crystal & space group & system & method & remark & result & experiment \\
\hline
InNdSbN & P6$_3$mc & - & HSE06 & 4f moments left out & magnetization M 0.0 μ_B/atom & - \\
NbRbSe$_2$ & P6$_3$/mmc & - & DD-r²SCANH with spin-orbit coupling & - & calculated energy gap 1.0 eV & - \\
Ag$_2$RaSiS$_4$ & P3$_1$21 & - & HSE06 & - & atomic volume 25 Å^3/atom & - \\
Ta$_4$NiZn$_3$Bi$_2$La$_2$Sr$_4$O$_{24}$ & P$\bar{1}$ & - & r2SCAN & - & atomic volume 13 Å^3/atom & - \\
HfSr$_2$Si$_8$O$_{20}$ & I422 & ion: Mn2+ & r²SCAN+U, scaled to measurement & - & E$_{em}$(Mn²⁺) from r²SCAN+U 2.47 eV & - \\
Sc$_3$CuO$_6$ & P$\bar{1}$ & - & r2SCAN & - & atomic volume 11 Å^3/atom & - \\
RuGe & Pm-3m & - & r2SCAN & - & atomic volume 14 Å^3/atom & - \\
Ti$_{12}$Li$_8$B$_{32}$I & R$\bar{3}$m & - & r2SCAN & - & average surface energy of the equilibrium crystal shape 0.51 J/m^2; fractional area of the dominant set of symmetry-equivalent faces on the Wulff polyhedron 86 %; flatness of the Wulff construction 13.42; particle elongation (Gibbs–Wulff construction) 1; sphericity of the Wulff shape 0.38 & - \\
Nb$_5$Ge$_4$ & P1 & - & r2SCAN & - & ρ$_{calc}$ 8.12 g/cc; decomposition energy (negative if stable) 89 meV atom⁻¹; atomisation energy per atom 5.71 eV per atom; DOS at the Fermi level 0.50 per eV per atom & - \\
MgGeTeO$_6$ & P$\bar{3}$1c & - & r²SCAN+rVV10 & - & magnetization M 0.0 μ_B/atom & - \\
scandium monotelluride (ScTe) & P4/nmm & - & PBEsol & - & ΔE$_f$ -1.2 eV per atom & - \\
CrAlZnS$_4$ & Imma & - & r2SCAN & - & magnetization M 0.0 μ_B/atom & - \\
CuTe$_2$I & P2$_1$/c & Vac$_{I}$ & the study of a defect in HSE06 (with r²SCAN+rVV10's lattice and size correction) & - & HSE06 defect acceptor level above the VBM 1.26 eV; distance of the deepest V_I transition level from the closest band edge in HSE06 0.44 eV; donor level below the CBM (HSE06) 0.44 eV & - \\
ReBa$_2$CsO$_6$ & P2$_1$/c & - & HSE06 & - & calculated energy gap 3.4 eV & - \\
germanium dioxide (GeO$_2$) & Pnma & - & r2SCAN & - & atomic volume 10 Å^3/atom & GeO2 (P42/mnm): volume = 9.20 Å³/atom (diffraction) \\
Ba2Cd3O5 & C2/m & (201) surface & r2SCAN & may be polar & surface energy σ 0.9 J/m^2 & - \\
LaYB$_2$O$_6$(101) surface & Pmc2$_1$ & - & r2SCAN & - & surface energy σ 1.1 J/m^2 & - \\
Ni6GeP2 & P-62m & interstitial H & r2SCAN & - & H binding energy (one added atom) -0.87 eV; volume change on inserting one H atom 10.0 Å3; net cell magnetic moment change ΔM for one added H atom 0.00 Bohr magnetons & - \\
LiCu3TiTe4 & P-43m & - & r2SCAN & - & magnetization M 0.0 μ_B/atom & - \\
Ca2PtO4 & P-62m & - & r2SCAN & - & ρ$_{calc}$ 6.63 g/cc; decomposition energy (negative if stable) 37 meV atom⁻¹; atomisation energy per atom 5.21 eV per atom & - \\
BiAlO3 & Pmc21 & - & r2SCAN & - & DOS effective mass of electrons m$_{de}$ 0.35 m_e; valence-band DOS effective mass 1.01 m_e; smallest splitting between the lowest and next conduction bands near the conduction band minimum 2.07 eV; smallest principal value of the conduction-band effective mass tensor 0.34 m_e; m*$_e$ along the heaviest axis 0.37 m_e; energy separation between the CBM and the opposite-spin conduction band edge 0.00 eV & - \\
AgLi$_2$Sb & Cmcm & - & r²SCAN+rVV10 & - & atomic volume 20 Å^3/atom & AgLi2Sb (F-43m): volume = 17.83 Å³/atom (diffraction) \\
SrTlCl$_3$ & Pnma & - & r²SCAN+rVV10 & - & ΔE$_f$ -2.2 eV per atom & - \\
CoAl3O6 & Cm & - & r2SCAN & - & bulk modulus B 207 GPa & - \\
SrHfO3 & Pnma & (010) surface & r2SCAN & - & surface energy σ 1.4 J/m^2 & - \\
ZnBa$_2$P$_2$ & Ibam & - & r2SCAN & - & calculated direct gap E$_g$^dir 1.07 eV & - \\
Pd$_7$Se$_6$ & P4/mmm & - & r2SCAN & - & ΔE$_f$ -0.3 eV per atom & - \\
In$_2$C$_3$N$_6$ & P321 & - & r²SCAN+rVV10 & - & calculated energy gap 2.1 eV & - \\
Mo$_2$GaBi$_3$O$_{12}$ & P$\bar{4}$ & - & r2SCAN & - & shear modulus of elasticity 33 GPa; modulus of elasticity 84 GPa & - \\
Ga$_4$RhSr(001) surface & Pmma & - & r2SCAN & - & surface energy σ 0.8 J/m^2 & - \\
BiPb$_2$KSe$_2$S$_2$ & C2/m & - & QSGW with the vertex & - & fundamental gap from vertex-corrected quasiparticle self-consistent GW 1.65 eV; E$_g$^dir (QSGW + vertex) 1.77 eV & - \\
La4Cu2Ga2Si2BrF & R3m & - & r²SCAN+rVV10 & - & average surface energy of the equilibrium crystal shape 0.68 J/m^2; fractional area of the dominant set of symmetry-equivalent faces on the Wulff polyhedron 60 %; flatness of the Wulff construction 3.13; sphericity of the Wulff shape 0.74 & - \\